Calculated properties

GGA-PBE run on cubic BaTiO3 [Pm-3m], at 2 GPa finished: volume = 13.0 Å³/atom [expt.: BaTiO3 (Pm-3m) at ambient pressure: volume = 12.87 Å³/atom (diffraction)]
PBE+D3(BJ) run on trigonal MoSTe [P-3m1], -1.5% biaxial strain in the (0001) plane finished: lattice constant a = 3.269 Å, lattice constant c = 13.01 Å, density = 7.048 g/cm³, mean distance to the nearest neighbour = 2.506 Å, shortest distance from S to its first shell of neighbours = 2.407 Å, longest distance from S to its first shell of neighbours = 2.407 Å
GGA-PBEsol run on rhombohedral Li2AuPtCd4 [R3m] finished: volume = 17.2 Å³/atom
PET-MAD-S 1.6 (machine-learned potential) run on orthorhombic TaNbC2 [Imma] finished: bulk modulus = 233 GPa
GGA-PBEsol run on rock-salt TiS finished: volume = 14.7 Å³/atom [expt.: TiS (R-3m): volume = 14.86 Å³/atom (diffraction)]
GGA-PBEsol run on trigonal InGaPAs [P3m1], -2% uniaxial strain along [0001] finished: lattice constant a = 4.082 Å, lattice constant c = 19.75 Å, density = 5.077 g/cm³, mean distance to the nearest neighbour = 2.439 Å, shortest distance from In to its first shell of neighbours = 2.509 Å, longest distance from In to its first shell of neighbours = 2.608 Å
MACE-MPA-0 (machine-learned potential) run on WMnCo2P2 [Pmn21], +3% biaxial strain in the (100) plane, other dimensions held finished: energy relative to the unstrained cell = 22.99 meV/atom, mean in-plane stress, positive in tension = 10.11 GPa
GGA-PBEsol run on cubic HgTe [F-43m] finished: shear modulus (Hill average) = 14.29 GPa, Young's modulus (Hill average) = 38.49 GPa, energy relative to the P3221 structure = -40.69 meV/atom, Poisson's ratio (Hill average) = 0.347, longitudinal speed of sound in a polycrystal = 2.783 km/s, transverse speed of sound in a polycrystal = 1.347 km/s [expt.: shear modulus = 14.7 GPa, Young's modulus = 39.4 GPa (290 K, Hill average from single-crystal stiffnesses), Poisson's ratio = 0.35 (290 K, Hill average from single-crystal stiffnesses), longitudinal speed of sound = 2.76 km/s (298 K)]
r²SCAN run on As4Se3S3, free-standing 2D crystal (remark: doubtful) finished: electron affinity = 3.62 eV
GGA-PBE run on cubic PdTe2 [Pa-3], at 2 GPa finished: volume = 24.8 Å³/atom [expt.: PdTe2 (P-3m1) at ambient pressure: volume = 23.90 Å³/atom (113 K, diffraction)]
GGA-PBEsol run on BN [F-43m], +3% uniaxial strain along [111] finished: lowest optical phonon at the zone centre (negative if imaginary) = 957.0 cm⁻¹
GGA-PBE run on rosiaite-type PbSb2O6, +0.5% biaxial strain in the (11-20) plane finished: strain normal to the (11-20) plane = -0.369 %
GGA-PBEsol run on rhombohedral NaPt2S3 [R-3m] finished: lowest optical phonon at the zone centre (negative if imaginary) = 65.71 cm⁻¹
MACE-MPA-0 (machine-learned potential) run on tetragonal BaSrIrO4 [I4mm], -3% uniaxial strain along [100] finished: energy relative to the unstrained cell = 5.904 meV/atom, uniaxial stress, positive in tension = -4.435 GPa
DFT-LDA run on tetragonal Mg3Zn2S5 [I4/mmm] finished: formation energy = -1.26 eV/atom
r²SCAN run on hexagonal WTaSe2Te2 [P-6m2], +1.6% uniaxial strain along [1-100] finished: density of states within about 0.2 eV of the Fermi level = 0.505 states/eV per atom
GGA-PBE run on cubic Cu2Se [Pn-3m] finished: electron effective mass = 0.35 m_e
PBE+D3(BJ) run on trigonal In4Se3S [P3m1] finished: lowest optical phonon at the zone centre (negative if imaginary) = 15.91 cm⁻¹
DFT-LDA run on orthorhombic CdSSe4 [Pmn21], -0.8% uniaxial strain along [100] finished: hole mass (harmonic mean over directions) = 0.414 m_e
PET-MAD-S 1.6 (machine-learned potential) run on rock-salt AgCl [Fm-3m], +3% uniaxial strain along [001], other dimensions held finished: energy relative to the unstrained cell = 3.756 meV/atom, uniaxial stress, positive in tension = 1.731 GPa
PBE+U run on hexagonal Ba3Ni2WO9 [P63/mmc] finished: lattice constant a = 5.729 Å, lattice constant c = 14.40 Å
revTPSS run on monoclinic GeSiO4 [Cc] finished: volume = 15.6 Å³/atom
DFT-LDA run on TiTaAl2 [C2/m], +1.5% uniaxial strain along [010], other dimensions held finished: calculated band gap = 0.00 eV
GGA-PBEsol run on Zr2CS MAX phase [P63/mmc] finished: formation energy = -1.49 eV/atom